First-principles data

Calculations on cotunnite PbCl₂ with DFT (r2SCAN) yield a mean atomic volume of 27.1 Å^3/atom. When PbCl2 (Pnma) is measured, the volume is 25.91 Å³/atom (diffraction).

Calculations on SnNiBaGe₂ (Fmm2) with DFT (PBEsol) yield a mean atomic volume of 21.4 Å^3/atom.

With rMS-RPBEl, we obtain for La2FeAlC (P4/mmm) (remark: doubtful) a mean atomic volume of 21.6 Å^3/atom.

Calculations on Sr2CdGe2OS6 (P-421m) with DFT (PBEsol) yield a mean atomic volume of 23.6 Å^3/atom.

Calculations on InTlCo₃O₈ (Cm) with r2SCAN+rVV10 yield a mean atomic volume of 10.6 Å^3/atom.

Calculations on Pt₂Ta₂SiGe (Pm) with DFT (PBEsol) yield a mean atomic volume of 15.5 Å^3/atom.

Calculations on Au₆Pd₂Sr₇Ba (Fmm2) with MACE-MPA-0 (machine-learned potential) yield a mean atomic volume of 30.3 Å^3/atom.

Calculations on GaPd₆Sr₂ (C2/m) with DFT (r2SCAN) yield a mean atomic volume of 19.1 Å^3/atom.

With PBEsol+D3, we obtain for HgMg₃TeSe₃ (R3m) a mean atomic volume of 27.5 Å^3/atom.

With PET-OMAD-S (machine-learned potential), we obtain for AuKTe₂ (P4/mbm) a mean atomic volume of 32.0 Å^3/atom.

Calculations on Mg5ZnGa6 (Immm) with DFT (PBEsol) yield a mean atomic volume of 18.0 Å^3/atom.

Calculations on Cs2Li3I5 (C2/m) with PET-OMat-S (machine-learned potential) yield a mean atomic volume of 40.6 Å^3/atom.